Simulation summary

Within r2SCAN+rVV10, BaSr3Mg8N8 [P2/m] is found to have a formation enthalpy of -0.90 eV atom⁻¹. (CPSF6)(C2PF6)(C2SF6)14 [P1] was studied in r2SCAN+rVV10, where its cell volume per atom equals 13.0 Å3/atom. xenotime-type LuAsO4 was studied in DFT-HSE06, where its cell volume per atom equals 12.7 Å3/atom. Measurements on LuAsO4 (I41/amd) find a volume of 12.53 Å³/atom (diffraction). Within DFT-r2SCAN, Ba2V2Te2O11 [P21/m] is found to have a mass density of 4.83 g/cm^3, an E_hull (compound itself excluded from the hull) of 2 meV/atom and a cohesive energy of the solid of 5.24 eV atom⁻¹. Within DFT-HSE06, Cu2B3N3I2 [P321] is found to have a computed band gap of 3.34 eV. Within DFT-r2SCAN, Zr3C2Te [P-3m1] is found to have an elastic shear modulus of 98 GPa and a Young's modulus of 245 GPa. Within BEEF-vdW, on RPBE's structures, the (10-10) surface of Nb3S4 [P63/m] is found to have an E_ads(H) from BEEF-vdW of -0.86 eV, an E_ads(N) from BEEF-vdW of -1.70 eV and a BEEF-vdW adsorption energy difference (H minus N) of 0.84 eV. NaGe2SiP3 [Pmc21] was studied in DFT-r2SCAN, where its formation enthalpy equals -0.29 eV atom⁻¹. Within DFT-PBEsol, PrNiAs2 [P4/nmm] is found to have a formation enthalpy of -0.91 eV atom⁻¹. Within DFT-r2SCAN, Lu5Pt9ZnSn4 [I-4] is found to have a cell volume per atom of 19.1 Å3/atom. Within DFT-r2SCAN, a (001) slab of La16YIr15O48 [P-1] (remark: may be polar) is found to have a surface energy γ of 1.47 J/m². The (001) surface of VS2 [I-4m2] was studied in DFT-r2SCAN (remark: perhaps lowered by a distortion), where its surface energy γ equals 0.22 J/m². TaNb2N3 [P-6m2] (temperature: 300) was studied in a constant relaxation time in r2SCAN with spin-orbit coupling, where its Seebeck coefficient α (no doping, 300 K) equals 13 μV K⁻¹. Li2SnSe3 [Cmc21] was studied in r2SCAN+rVV10, where its elastic shear modulus equals 11 GPa and its Young's modulus equals 30 GPa. Within r2SCANh, RbZn3GaS5 [C2/c] is found to have a computed lowest direct bandgap of 3.46 eV and a mass density of 3.79 g/cm^3. Bi5Ti2Ta15Nb2O54 [P1] was studied in r2SCANh, where its cell volume per atom equals 12.5 Å3/atom. A (10-14) slab of Sc5N4 [R-3m] was studied in DFT-r2SCAN, where its surface energy γ equals 1.83 J/m². CsBe2ScAl6V2O18 [R-3m] was studied in DFT-HSE06, where its computed lowest direct bandgap equals 4.55 eV. A (100) slab of rock-salt TiC (sites: 1) was studied in RPA, on RPBE's structures, where its ΔE_H* (RPA) equals -0.36 eV. Within DFT-r2SCAN, Ti2GeSi3 [Pmmn] is found to have a bulk modulus B_0 of 129 GPa. Within DFT-r2SCAN, a (310) slab of Sn3O4 [P21/c] is found to have a surface energy γ of 0.61 J/m². A (111) slab of pyrite-type PtSb2 was studied in r2SCAN+rVV10, where its surface energy γ equals 1.34 J/m². Ba2PdH4 [P21/c] was studied in r2SCAN+rVV10, where its bulk modulus B_0 equals 37 GPa. Cs2NaYH3F3 [P4/mmm] was studied in DFT-HSE06, where its computed band gap equals 4.42 eV.